Crystal & Symmetry & System & Functional & Remark & Calculated band gap [eV] & experiment \\
\hline
Xe & #229 & - & QSGW & - & 10.40 & Xe (fcc, Fm-3m): band gap = 9.3 eV \\
Cr2S3Se & P3m1 & +1% biaxial strain in the (0001) plane & r2SCAN+rVV10 & doubtful: the gap is so narrow that the bands may be crossed or inverted & 0.10 & - \\
BaLa$_{2}$Ir & #166 & in the unit cell of BaLa$_{2}$Co & DFT-PBEsol & - & 0.00 & - \\
Mg$_{2}$AgAu$_{3}$Hg$_{10}$ & #8 & in the unit cell of Mg$_{2}$AgAu$_{3}$Zn$_{10}$ & DFT-HSE06 & - & 0.00 & - \\
SrMgPd2Zn & I-4m2 & - & DFT-HSE06 & - & 0.00 & - \\
Sn3SSeTe & C2 & C2 order with 71% unlike pairs & r2SCANh & - & 0.38 & - \\
ScIrCo$_{2}$ & #123 & - & DFT-HSE06 & - & 0.00 & - \\
Al3BN4 & P-6m2 & - & DFT-r2SCAN & - & 2.61 & - \\
Mg$_{3}$ZnSTe$_{3}$ & #160 & - & DFT-PBEsol & - & 1.34 & - \\
orthorhombic perovskite SrZrO$_{3}$ & #62 & (100)-plane biaxial strain: +3% & DFT-r2SCAN & - & 3.94 & - \\
W$_{2}$MoCo$_{2}$Ni$_{7}$ & #12 & (010)-plane biaxial strain: -3% & DFT-PBEsol & - & 0.00 & - \\
Ti$_{4}$TaC$_{5}$ & #87 & in the unit cell of Zr$_{4}$TaC$_{5}$ & BEEF-vdW & - & 0.00 & - \\
C8H20AsLiO4 & C2/c & - & GW (G0W0@r2SCAN) & - & 2.62 & - \\
BrI & Cmcm & -2% biaxial strain in the (001) plane & HSE06+D3 & - & 2.23 & - \\
Bi$_{2}$Si$_{3}$O$_{9}$ & #176 & uniaxial [1-100] strain of -1.2% & DFT-PBEsol & - & 3.45 & - \\
TaP & #109 & (100)-plane biaxial strain: +3% & HISS & - & 0.00 & unstrained TaP (I41md): band gap = 0 eV (metallic, no gap) \\